DFT results

With PBEsol, we obtain for Ti3MoCN [Imm2] a DOS near EF (about ±0.2 eV) of 0.486 states/eV per atom, an isotropic shear modulus μ (Hill approximation) of 105.8 GPa, a Hill-averaged Young's modulus of 269.4 GPa, an orientationally averaged unscreened plasma frequency of 3.270 eV, a direction-averaged resistivity scaling figure of merit (ρ0λ) of 16.24 10⁻¹⁶ Ω m² and a νH of 0.273.
Calculations on SrScInSnO6 [R3, rhombohedral] with HSE06 yield a theoretical minimum direct band gap of 4.299 eV.
Calculations on HfTeSe [C2/m, monoclinic] with MS2 (remark: doubtful: it includes the strain energy of another functional's geometry) yield a mixing energy relative to HfSe2 and HfTe2 in the P-3m1 structure of 4.602 meV atom⁻¹.
Calculations on AlB4N4P [R3m, rhombohedral] with HSE06 yield a V/N of 7.8 Å³/atom.
Calculations on Hf2TaMoC4 (hafnium tantalum molybdenum carbide) [I4/mmm, tetragonal] with PBEsol+DMFT yield a highest long-lived on-site d-electron moment in the paramagnetic (PM) phase of 0.166 μ_B, a largest instantaneous d-shell magnetic moment of 1.745 μ_B and an effective mass enhancement of 1.069.
With LDA, we obtain for CaNi2Si (calcium nickel silicide) [R-3m, rhombohedral] a DOS near EF (about ±0.2 eV) of 0.579 states/eV per atom and a mean magnitude of the group velocity on the Fermi surface of 5.325 10⁵ m/s.
Calculations on SrGaAlTe4 [P4/nbm] with r2SCAN (remark: without LO-TO splitting) yield a maximum zone-center phonon frequency (no LO-TO splitting) of 340 cm⁻¹.
Experiment gives unstrained GaN (F-43m) a highest zone-centre phonon of 552 cm⁻¹. Calculations on rock-salt GaN ((111) biaxial strain, ε = -1%) with PBEsol (remark: without LO-TO splitting) yield a maximum zone-center phonon frequency (no LO-TO splitting) of 263 cm⁻¹.
Calculations on Rb2SeCl4IBr [I4mm, tetragonal] with r2SCAN+D3(BJ)-ATM yield a relative permittivity εr (electronic contribution, averaged over directions) of 3.836, an orientationally averaged refractive index in the long-wavelength limit of 1.958 and a birefringence n∥ − n⊥ relative to the optic axis of 0.226.
Calculations on CoPdSn2 intermetallic [P-3m1, trigonal] (at the lattice parameters of CoCuSn2) with LDA yield a DOS near EF (about ±0.2 eV) of 0.550 states/eV per atom and a mean magnitude of the group velocity on the Fermi surface of 6.167 10⁵ m/s.
With LDA, we obtain for MgCdHgTe3 (magnesium cadmium mercury telluride) [Imm2, orthorhombic] (remark: doubtful: the cell isn't fully relaxed) a V/N of 33.5 Å³/atom.
With MACE-MPA-0 (machine-learned potential), we obtain for LaAg2Pt3 intermetallic [Cmmm, orthorhombic] a formation energy of -0.53 eV atom⁻¹.
Calculations on Na2Li3InO4 (sodium lithium indium oxide) [C2, monoclinic] with PBEsol yield a static dielectric constant κ of 8.9.
Calculations on Ga5P4Sb [Cm] with GFN1-xTB (tight binding) (remark: without LO-TO splitting) yield a maximum zone-center phonon frequency (no LO-TO splitting) of 334 cm⁻¹.
Calculations on Ga2AlPSb2 [Imm2, orthorhombic] with HSE06 yield a theoretical E_gap of 0.93 eV.
With mBEEF, we obtain for Cs2Sn2Cl5I [Amm2, orthorhombic] ((001) biaxial strain, ε = -2%) an energy relative to the unstrained structure of 5.880 meV atom⁻¹ and a ⟨σ∥⟩ (tension positive) of -1.177 GPa.
Calculations on SrMgIrGa [R3m] with PBEsol yield a V/N of 23.1 Å³/atom.
Calculations on ZrIr2As2 (zirconium iridium arsenide) [I4/mmm, tetragonal] with r2SCAN yield a theoretical E_gap of 0.00 eV.
Calculations on Ca3Al2Te6 [R3] (-1% biaxial strain in the (0001) plane) with r2SCAN (remark: doubtful: it relaxed to a cell whose proportions differ from the given one's by over 8%; without LO-TO splitting) yield a maximum zone-center phonon frequency (no LO-TO splitting) of 331 cm⁻¹.
With MS0, we obtain for Ca2La4Sn2AsN [I4/mmm, tetragonal] a formation energy of -0.89 eV atom⁻¹.
With LDA, we obtain for LaYSbSe [P2/m, monoclinic] a formation energy of -1.59 eV atom⁻¹.
Calculations on Mg2Hg2TeSe3 [Fmm2, orthorhombic] with B3LYP+SOC yield a polycrystalline transverse sound velocity of 1.736 km/s and a Debye temperature derived from elastic moduli of 185.2 K.
Calculations on Mg2ScPd2 intermetallic [C2/m, monoclinic] (-0.8% [001] uniaxial strain) with r2SCAN yield a V/N of 17.6 Å³/atom.
With r2SCAN+D3(BJ), we obtain for Hf2TiSe4Te2 [P3m1, trigonal] (shear strain of +2.25% between the [11-20] and [0001] directions) a lowest optical-branch frequency at the BZ center (negative for an imaginary mode) of 15.60 cm⁻¹.